crystal	symmetry	case	experiment	functional	calculated energy gap [eV]
rhombohedral ordered Ga0.5Al0.5N	R-3m, rhombohedral	+1.6% [11-20] uniaxial strain	-	HSE	3.46
RbGaH4	F-43m	+0.5% biaxial strain in the (111) plane	-	HSE	5.89
orthorhombic ordered Ge0.25Si0.75	Pmma, orthorhombic	+2% [100] uniaxial strain	-	HSE	0.87
cubic intermetallic TiMnCoSn	F-43m, cubic	(001) biaxial strain, ε = -1.5%	-	HSE	0.92
rhombohedral cadmium iodide	R-3m, rhombohedral	-	CdI2 (phase not stated): band gap = 3.5 eV	vdW-DF3-opt2	1.83
cubic intermetallic ScZrRuFe	F-43m, cubic	(001) biaxial strain, ε = -0.75%	-	HSE	0.00
hexagonal zirconium monosulfide	P-62m, hexagonal	-	ZrS (NaCl type, Fm-3m): band gap = 0 eV (a metal, no gap)	BLYP	0.00
rhombohedral intermetallic V3Nb3Pt2	R32, rhombohedral	-	-	PBEsol+DMFT	0.00
monoclinic ZnCd3Se3Te	Cm, monoclinic	-	-	HSE	1.33
MgTaRu2	Fm-3m	-	-	rSCAN	0.00
tetragonal In4PAs2Sb	P-4m2, tetragonal	-	-	HSE	0.36
orthorhombic ordered GeSe0.25Te0.75	Cmmm, orthorhombic	-	-	HLE17	0.60
tetragonal Ca2SrNP	P4/mmm, tetragonal	-	-	DD-r2SCANH	1.46
K2NaCuF6	Fm-3m	-	-	HSE	4.09
hexagonal intermetallic MgGa5	P-62m, hexagonal	-	-	GGA-PBEsol	0.00
trigonal ordered Mg0.5Zn0.5Se	P3m1, trigonal	-	-	DFT-LDA	1.59
Ca4MgZnO6	C2/m	-	-	DD-RSH-CAM	6.87
monoclinic Nb3TaCN	Cm, monoclinic	lattice fixed to that of TaMo3CN	-	HSEsol+SOC	0.00
triclinic Zn4MgTe3Se2	P1, triclinic	-	-	r²SCAN	1.92
orthorhombic ordered Ba0.5Sr0.5Mg2	Imm2, orthorhombic	lattice fixed to that of BaSrAl4	-	TM	0.00
orthorhombic zinc metavanadate	Amm2, orthorhombic	(001) in-plane biaxial strain of +2%, no out-of-plane cell relaxation	unstrained ZnV2O6 (C2/m): band gap = 2.09 eV (powder, diffuse reflectance)	HSE	3.38
monoclinic Sn2Pb2Se2TeS	Cm, monoclinic	+1.6% [010] uniaxial strain	-	HSE	0.51
monoclinic Mg2Ge2PBi3	C2, monoclinic	applied [001]–[010] shear of +6.75%	-	HSE	0.24
rhombohedral Na2PbCdCl6 (sodium lead cadmium chloride)	R3, rhombohedral	-	-	HSE	4.57